First-principles data

| Crystal | Symmetry | System | Theory | Remark | Result | experiment |
|---|---|---|---|---|---|---|
| AlPN2 | P-4m2 | on the lattice of AlBN2 | revTPSS | - | D(E) averaged from about 0.2 eV below to about 0.2 eV above EF 0.335 states/eV per atom | - |
| fcc Ir | Fm-3m | -3% biaxial strain in the (001) plane | optB86b-vdW | - | D(E) averaged from about 0.2 eV below to about 0.2 eV above EF 0.906 states/eV per atom; mean Fermi velocity ⟨vF⟩ 8.005 10⁵ m/s; direction-averaged Drude plasma frequency 10.89 eV; ħω_p,ab 10.74 eV; ħω_p,c 11.19 eV; orientation-averaged ρλ product 3.594 10⁻¹⁶ Ω m² | Ir (Fm-3m): product of resistivity and mean free path = 3.8 10⁻¹⁶ Ω m² (film, 295 K, by Fuchs' model, Fuchs-Sondheimer fit of resistivity against thickness) |
| delta-hafnium mononitride | - | under 4.5 GPa pressure | PBEsol | - | D(E) averaged from about 0.2 eV below to about 0.2 eV above EF 0.298 states/eV per atom; mean Fermi velocity ⟨vF⟩ 11.10 10⁵ m/s; direction-averaged Drude plasma frequency 9.426 eV; orientation-averaged ρλ product 6.439 10⁻¹⁶ Ω m² | HfN (Fm-3m): plasma energy = 8.09 eV (film, 295 K, Drude-Lorentz fit to published optical spectra) |
| C1 N1 Nb2 | P-6m2 | - | PBEsol | - | D(E) averaged from about 0.2 eV below to about 0.2 eV above EF 0.415 states/eV per atom | - |
| C1 Si7 | R3m | - | PBE | - | D(E) averaged from about 0.2 eV below to about 0.2 eV above EF 0.039 states/eV per atom | - |
| γ-VH2 | Fm-3m | - | PBE | - | D(E) averaged from about 0.2 eV below to about 0.2 eV above EF 0.482 states/eV per atom; mean Fermi velocity ⟨vF⟩ 3.384 10⁵ m/s | - |
| LaIrSi₃ (lanthanum iridium silicide) | I4mm | - | PBE | - | D(E) averaged from about 0.2 eV below to about 0.2 eV above EF 0.326 states/eV per atom | - |
| bcc rubidium | - | under biaxial strain of +0.8% in the (001) plane | PBEsol | - | D(E) averaged from about 0.2 eV below to about 0.2 eV above EF 0.889 states/eV per atom; mean Fermi velocity ⟨vF⟩ 7.311 10⁵ m/s; direction-averaged Drude plasma frequency 3.797 eV; ħω_p,ab 3.800 eV; ħω_p,c 3.789 eV; orientation-averaged ρλ product 24.92 10⁻¹⁶ Ω m² | unstrained Rb (Im-3m): plasma energy = 3.65 eV (from optical plasma edge, core polarisation neglected) |
| Ti₂AlN (titanium aluminum nitride) | P6₃/mmc | under biaxial strain of -1.2% in the (0001) plane | PBEsol | - | D(E) averaged from about 0.2 eV below to about 0.2 eV above EF 0.454 states/eV per atom; E(ε) − E(0) 4.130 meV/atom; mean biaxial stress (tension positive) -4.328 GPa | - |
| nickel(II) selenide | P6₃/mmc | keeping the NiS lattice | PW91 | - | D(E) averaged from about 0.2 eV below to about 0.2 eV above EF 0.503 states/eV per atom; largest atomic spin magnetic moment 0.000 μ_B | - |
| TaWSi₄ (tantalum tungsten silicide) | P4/mmm | - | r2SCAN | - | D(E) averaged from about 0.2 eV below to about 0.2 eV above EF 0.195 states/eV per atom; direction-averaged Drude plasma frequency 3.930 eV; ħω_p,ab 4.534 eV; ħω_p,c 2.285 eV; orientation-averaged ρλ product 23.02 10⁻¹⁶ Ω m²; ρλ figure of merit for basal-plane transport 17.45 10⁻¹⁶ Ω m² | - |
| rock-salt zirconium mononitride | - | (001) in-plane biaxial strain of +3.6%, no out-of-plane cell relaxation | PBE | - | D(E) averaged from about 0.2 eV below to about 0.2 eV above EF 0.364 states/eV per atom; mean Fermi velocity ⟨vF⟩ 9.376 10⁵ m/s; direction-averaged Drude plasma frequency 8.209 eV; ħω_p,ab 8.081 eV; ħω_p,c 8.459 eV; orientation-averaged ρλ product 7.117 10⁻¹⁶ Ω m² | ZrN (Fm-3m): plasma energy = 8.08 eV (film, Drude-Lorentz fit to a published dielectric function), plasma energy = 8.07 eV (at room temperature, by spectroscopic ellipsometry, on an epitaxial film), plasma energy = 7.66 eV (film, 295 K, Drude-Lorentz fit to published optical spectra) |
| intermetallic InAuPdSn | P3m1 | - | PBE | - | D(E) averaged from about 0.2 eV below to about 0.2 eV above EF 0.537 states/eV per atom; mean Fermi velocity ⟨vF⟩ 7.548 10⁵ m/s | - |
| gold | - | under 6 GPa pressure | MS2 | - | D(E) averaged from about 0.2 eV below to about 0.2 eV above EF 0.275 states/eV per atom; mean Fermi velocity ⟨vF⟩ 13.66 10⁵ m/s | - |
| TiSiCN | P4/mmm | - | WC | - | D(E) averaged from about 0.2 eV below to about 0.2 eV above EF 0.330 states/eV per atom; mean Fermi velocity ⟨vF⟩ 6.802 10⁵ m/s | - |
| As1 C1 Hf1 Zr1 | P4/mmm | - | PBE+SOC | - | D(E) averaged from about 0.2 eV below to about 0.2 eV above EF 0.324 states/eV per atom; mean Fermi velocity ⟨vF⟩ 7.237 10⁵ m/s | - |
| YP₆ (yttrium phosphide) | Pm-3m | - | SCAN | doubtful | D(E) averaged from about 0.2 eV below to about 0.2 eV above EF 0.672 states/eV per atom | - |
| Li2CuPb | F-43m | - | LDA | - | D(E) averaged from about 0.2 eV below to about 0.2 eV above EF 0.248 states/eV per atom; mean Fermi velocity ⟨vF⟩ 10.47 10⁵ m/s; G_Hill 33.14 GPa; VRH-averaged elastic modulus E 83.86 GPa; second-order elastic constant C11 80.15 GPa; second-order elastic constant C12 49.22 GPa | - |
| intermetallic YTiSn | P4/nmm | - | PBEsol | doubtful: the average over energy may be far from the value at the Fermi level itself, and can even change the other way | D(E) averaged from about 0.2 eV below to about 0.2 eV above EF 1.099 states/eV per atom | - |
| LaRu₂Si₂ (lanthanum ruthenium silicide) | I4/mmm | - | PBE | - | D(E) averaged from about 0.2 eV below to about 0.2 eV above EF 0.448 states/eV per atom | - |
| Nb | Im-3m | +1.5% biaxial strain in the (001) plane, other dimensions held | optB86b-vdW | - | D(E) averaged from about 0.2 eV below to about 0.2 eV above EF 1.554 states/eV per atom; mean Fermi velocity ⟨vF⟩ 5.468 10⁵ m/s; direction-averaged Drude plasma frequency 9.120 eV; ħω_p,ab 9.073 eV; ħω_p,c 9.214 eV; orientation-averaged ρλ product 3.921 10⁻¹⁶ Ω m² | unstrained Nb (Im-3m): plasma energy = 7.91 eV (from infrared Drude fit, optical), plasma energy = 7.21 eV (from infrared Drude fit, optical), product of resistivity and mean free path = 3.7 10⁻¹⁶ Ω m² (the empirical constant of Goodman and Kuhn) |
| AgCuSb₂ (silver copper antimonide) | P-3m1 | - | PBEsol | - | D(E) averaged from about 0.2 eV below to about 0.2 eV above EF 0.427 states/eV per atom; mean Fermi velocity ⟨vF⟩ 7.690 10⁵ m/s; direction-averaged Drude plasma frequency 7.093 eV; ħω_p,ab 7.328 eV; ħω_p,c 6.600 eV; orientation-averaged ρλ product 9.846 10⁻¹⁶ Ω m² | - |
| Hf₃TiN₄ (hafnium titanium nitride) | P4/mmm | - | LDA | - | D(E) averaged from about 0.2 eV below to about 0.2 eV above EF 0.336 states/eV per atom | - |
| Ru₂Si (ruthenium silicide) | P-62m | keeping the Pd₂Si lattice | SCAN | - | D(E) averaged from about 0.2 eV below to about 0.2 eV above EF 0.741 states/eV per atom; spin polarization near EF -30.62 %; largest atomic spin magnetic moment 0.772 μ_B | - |
| rhombohedral molybdenum diboride | - | (0001) in-plane biaxial strain of +1.5%, no out-of-plane cell relaxation | PBEsol | - | D(E) averaged from about 0.2 eV below to about 0.2 eV above EF 0.314 states/eV per atom; direction-averaged Drude plasma frequency 6.032 eV; ħω_p,ab 5.363 eV; ħω_p,c 7.185 eV; orientation-averaged ρλ product 9.156 10⁻¹⁶ Ω m²; ρλ figure of merit for basal-plane transport 10.80 10⁻¹⁶ Ω m² | - |
| intermetallic AuIn₂ | Fm-3m | under 3 GPa pressure | PBE | - | D(E) averaged from about 0.2 eV below to about 0.2 eV above EF 0.330 states/eV per atom; mean Fermi velocity ⟨vF⟩ 11.65 10⁵ m/s | - |
| intermetallic NbRhCoAl | P4mm | - | PBE | - | D(E) averaged from about 0.2 eV below to about 0.2 eV above EF 0.678 states/eV per atom; mean Fermi velocity ⟨vF⟩ 4.138 10⁵ m/s | - |
| intermetallic TaMo | Cmmm | - | WC | - | D(E) averaged from about 0.2 eV below to about 0.2 eV above EF 0.661 states/eV per atom; mean Fermi velocity ⟨vF⟩ 6.982 10⁵ m/s; direction-averaged Drude plasma frequency 8.049 eV; orientation-averaged ρλ product 6.437 10⁻¹⁶ Ω m² | - |
| Hf2CuAl | P4/mmm | - | PBE | - | D(E) averaged from about 0.2 eV below to about 0.2 eV above EF 0.616 states/eV per atom; mean Fermi velocity ⟨vF⟩ 3.907 10⁵ m/s | - |
| Ge2 Si2 Ta1 Ti1 | F222 | keeping the HfTiGe₂Si₂ lattice | r2SCAN | - | D(E) averaged from about 0.2 eV below to about 0.2 eV above EF 0.305 states/eV per atom; direction-averaged Drude plasma frequency 4.290 eV; orientation-averaged ρλ product 19.30 10⁻¹⁶ Ω m² | - |
| intermetallic LaAl₂Ga₂ | P-3m1 | - | rSCAN | - | D(E) averaged from about 0.2 eV below to about 0.2 eV above EF 0.446 states/eV per atom | - |
| palladium | - | - | WC+SOC | - | D(E) averaged from about 0.2 eV below to about 0.2 eV above EF 2.060 states/eV per atom; mean Fermi velocity ⟨vF⟩ 2.909 10⁵ m/s | - |